Simulation summary

SnFe$_{2}$Si$_{3}$ [I4mm] was studied in AM05, where its net spin moment equals 0.07 μ_B/atom.

Within r2SCAN+SOC, Ni$_{4}$CuRh$_{3}$ [P4/mmm] is found to have a net spin moment of 0.73 μ_B/atom.

Within PBEsol, Pt$_{5}$V [Cmmm] (on the lattice of TiPt5) is found to have a net spin moment of 0.10 μ_B/atom.

Ga$_{4}$Mn [Im-3m] (+2% biaxial strain in the (111) plane, other dimensions held) was studied in rVV10, where its net spin moment equals 0.00 μ_B/atom.

Within r2SCAN, CoSrF$_{6}$ [R-3m] (+0.75% uniaxial strain along [1-100]) is found to have a net spin moment of 0.62 μ_B/atom.

MnCN$_{2}$ [P-6m2] (on the lattice of FeCN2) was studied in optPBE-vdW, where its net spin moment equals 0.00 μ_B/atom.

Within HSE06, VNbCoO$_{6}$ [P1] is found to have a net spin moment of 0.33 μ_B/atom.

Within HSE06, Mg2OsRuO8 [P2] is found to have a net spin moment of 0.17 μ_B/atom.

Within HISS, InRhNiHf [F-43m] (on the lattice of HfRuRhIn) is found to have a net spin moment of 0.11 μ_B/atom.

Within PBEsol+SOC, FeVB$_{2}$ [Amm2] (at 10 GPa) is found to have a net spin moment of 0.42 μ_B/atom.

Within r2SCAN, FePt [P4/mmm] (on the lattice of TaPt) is found to have a net spin moment of 1.81 μ_B/atom. As measured, unstrained FePt (P4/mmm) has a net moment of 1.7 μB/atom.

Within PBEsol, Cr$_{2}$Sr$_{3}$O$_{6}$ [I4/mmm] is found to have a net spin moment of 0.52 μ_B/atom.